Calculated properties

In$_3$Al$_4$P$_7$ (R3m)
functional: HISS+SOC
CBM effective mass: 0.34 m0

LiHgBiF6 (P3)
functional: RPA@r2SCAN
ΔE$_f$: -2.27 eV/atom

Si$_2$Te (Cmcm), at a pressure of 2 GPa
functional: r2SCAN+rVV10
average DOS within approximately ±0.2 eV of the Fermi level: 0.120 states/eV per atom

ordered In$_{0.25}$Al$_{0.75}$N (P3m1), uniaxially strained by +1% along [0001]
functional: r2SCANh
theoretical min. direct gap: 2.410 eV

IrCuMg4 (P4/mmm)
functional: HSE06
K$_0$: 52 GPa

CaZnGa (P63/mmc)
functional: PET-OMAD-S (machine-learned potential)
volume per atom: 20.4 A^3/atom

delafossite PtCoO$_2$
functional: PBEsol
phonon resistivity ρ$_{ph}$ perpendicular to c at T = 300 K: 2.561 micro-ohm cm
c-axis ρ$_e$-ph at 300 K: 1407 micro-ohm cm
electron-phonon coupling constant λ: 0.075
electron mean free path at 300 K: 56.14 nm
observed: resistivity 2.1 μΩ cm (delafossite, single crystal, in the basal plane, 295 K, four-probe a.c. transport), resistivity 1.8 μΩ cm (delafossite 3R, single crystal, in the basal plane, 295 K, electrical transport)

BaGd$_2$O$_3$ (P-3m1)
functional: MACE-MPA-0 (machine-learned potential)
remark: not the ground state
elastic stiffness c44: 47.41 GPa
Poisson's ratio (Voigt–Reuss–Hill average): 0.259
longitudinal sound velocity v$_l$ (polycrystalline): 4.336 km s⁻¹
polycrystalline transverse sound velocity: 2.472 km s⁻¹
Debye characteristic temperature from elastic data: 317.6 K